DFT results

GGA-PBEsol gives orthorhombic tantalum digermanide (TaGe2) (Pnma) (+1% axial strain in the [100] direction) a mean atomic volume of 17 A^3/atom. As measured, unstrained TaGe2 (P6222) has a volume of 15.79 Å³/atom (diffraction).
rev-vdW-DF2 gives monoclinic TaSn3S2Se6 (P2/m) a unit-cell parameter a of 6.033 Å, a unit cell dimension b of 3.711 Å, a cell length c of 13.41 Å, a crystallographic density Dx of 5.944 g/cm³, a ⟨dNN⟩ of 2.620 Å and an interaxial angle β in the conventional cell of 90.03 deg.
MACE-MPA-0 (machine-learned potential) predicts that rhombohedral scandium zirconium phosphide (ScZrP2) (R-3m) has a lowest zone-center optical phonon frequency (negative if imaginary) of 152.9 cm⁻¹.
CAM-B3LYP predicts that C4Se6 (P21/c) has a calculated Eg of 4.5 eV.